First-principles data

the Au-In-Sn compound Au2In3Sn (space group #115) was studied in r2SCAN+SOC, where its formation energy per atom equals -0.27 eV atom⁻¹. Within DFT (PBEsol), the Pd-Pt-Ag compound PdPtAg10 (space group #12) is found to have a B_0 of 136 GPa. TlSb2O4Br (space group #123) was studied in DFT (PBEsol) (remark: without LO-TO splitting), where its highest-frequency Γ mode without LO–TO splitting equals 510 cm⁻¹. calcium zinc germanide (CaZnGe) (space group #194) was studied in DFT (PBEsol), where its average volume per atom equals 21.0 Å^3/atom. zinc sulfide (space group #156) (under biaxial strain of -1.5% in the (10-10) plane, other dimensions fixed) was studied in Stillinger-Weber (force field) (remark: without LO-TO splitting), where its highest-frequency Γ mode without LO–TO splitting equals 487 cm⁻¹. In the lab, unstrained ZnS (F-43m) shows a highest zone-centre phonon of 277 cm⁻¹ (Raman scattering at room temperature). Al4O4I3Br (space group #8) was studied in HSE06+D3(BJ), where its computed energy band gap equals 2.65 eV. Within N12, ordered PdIn0.5Ga0.5 (space group #123) (remark: without LO-TO splitting) is found to have a highest-frequency Γ mode without LO–TO splitting of 176 cm⁻¹. Within DFT (PBEsol), CaCu4P2 (space group R-3m) (+0.5% biaxial strain in the (0001) plane) (remark: without LO-TO splitting) is found to have a highest-frequency Γ mode without LO–TO splitting of 292 cm⁻¹. CuAu-ordered Ga0.5Al0.5N (space group #115) (P = 16 GPa) was studied in DFT (PBEsol), where its volumetric change equals -6.838 %. HgGeCl6 (space group #148) was studied in r2SCAN meta-GGA (remark: without LO-TO splitting), where its highest-frequency Γ mode without LO–TO splitting equals 312 cm⁻¹. Within r2SCAN meta-GGA, potassium gold bromide (K5AuBr4) (space group #12) is found to have a crystallographic density D_x of 3.254 g cm⁻³, an average distance from each atom to its closest neighbor of 3.302 Å, an a-axis lattice constant of 15.56 Å, a b lattice parameter of 4.673 Å, a c of 11.49 Å and an angle β between the conventional lattice vectors a and c of 119.6 °. Within MGGAC, Cs2Na2SeTe (space group P4mm) is found to have a computed direct band gap of 3.408 eV.